Computed values

| Compound | Space group | Case | Method | Remark | Conduction-band effective mass [mₑ] | expt. |
|---|---|---|---|---|---|---|
| ScGaN$_{2}$ | #166 | +0.75% uniaxial deformation along [0001] | DFT (PBEsol) | - | 0.50 | - |
| InScAlN3 | P3m1 | on the lattice of InGaAlN3 | DFT (PBE) | - | 0.30 | - |
| palladium(II) bromide | #15 | applied [001]–[010] shear of +3.6% | DFT-LDA | - | 0.53 | - |
| InBAlN$_{3}$ | #4 | - | RPBE | - | 0.37 | - |
| hafnium titanate | #119 | applied [110]–[001] shear of +2.25% | DFT (PBEsol) | doubtful: the cells may differ in a second way, such as a distortion that only some of them made, so their differences needn't come from the stated change | 0.97 | - |
| thiogallate-type cadmium thioaluminate | - | - | DFT (PBEsol) | - | 0.25 | - |
| cesium hexafluorobismuthate | #148 | - | DFT-LDA | - | 0.93 | - |
| aluminum phosphate | #82 | -1.2% uniaxial deformation along [110] | revPBE | - | 0.57 | - |
| MgZnIn4O8 | F-43m | - | DFT-LDA | - | 0.20 | - |
| bismuth oxyselenide | #139 | under 1.5 GPa pressure | r2SCAN+D3(BJ) | - | 0.18 | Bi2O2Se (I4/mmm) at ambient pressure: electron mass 0.37 m_e (along c) |
| Mg$_{5}$CdO$_{6}$ | #10 | cell parameters taken from Mg$_{5}$ZnO$_{6}$ | RPBE | - | 0.34 | - |
| vanadium oxytrifluoride | #30 | (100) plane strained biaxially by -0.75% | DFT (PBE) | doubtful | 5.36 | - |
| indium(I) chloride | - | 2D form | WC | - | 0.34 | - |
| 3C-silicon carbide | #216 | (111) plane strained biaxially by +3% | DFT (PBE) | - | 0.30 | unstrained SiC (zincblende, F-43m): electron mass 0.31 m_e |
| PbSnHfTiO$_{6}$ | #216 | - | vdW-DF2 | doubtful | 0.79 | - |
| Zn2NiO3 | P-3m1 | - | DFT (PBE) | - | 0.22 | - |
| HfSnS$_{4}$ | #7 | - | SCAN | - | 0.54 | - |
| Ba$_{2}$OI$_{2}$ | #65 | - | DFT (PBE) | - | 0.61 | - |
| Mg$_{5}$S$_{4}$Se | #160 | - | DFT (PBE) | - | 0.25 | - |
| Zr$_{2}$HfTiO$_{8}$ | #71 | (001) plane strained biaxially by +1.6% | DFT (PBEsol) | doubtful | 1.29 | - |
| In6Te2Se3S | Cm | - | DFT-LDA | doubtful: the gap is so narrow that the bands may be inverted | 0.07 | - |
| Li$_{4}$SiGeO$_{6}$ | #8 | +1.2% uniaxial deformation along [001] | DFT (PBEsol) | - | 0.57 | - |
| PbGeC$_{2}$ | #115 | - | DFT (PBE) | - | 0.06 | - |
| Mg3ZnO4 | Cmmm | - | WC | - | 0.29 | - |
| InGaAl2O6 | R3 | - | DFT-LDA | - | 0.30 | - |
| cubic perovskite rubidium cadmium fluoride | - | applied [001]–[110] shear of +0.75% | TPSS | - | 0.44 | - |
| InGaS$_{2}$ | - | 2D form, uniaxial strain of -0.5% parallel to the shortest primitive vector | DFT (PBEsol) | - | 0.24 | - |
| InAlSb2 | P-4m2 | +1.6% uniaxial strain along [001] | DFT (r2SCAN) | - | 0.06 | - |
| Ag$_{2}$ScAlO$_{4}$ | #164 | - | DFT-LDA | - | 0.47 | - |
| InGaSe$_{2}$ | - | 2D form | GLLB-SC | - | 0.18 | - |
| RbCuTiN$_{2}$ | #115 | - | DFT (PBE) | - | 0.44 | - |
| tausonite (strontium titanate) | - | - | DFT (PBEsol) | - | 0.54 | electron mass 1.8 mₑ (roughly, a density-of-states mass, at light doping, below 9 K, from the electronic specific heat, on Nb-doped single crystals) |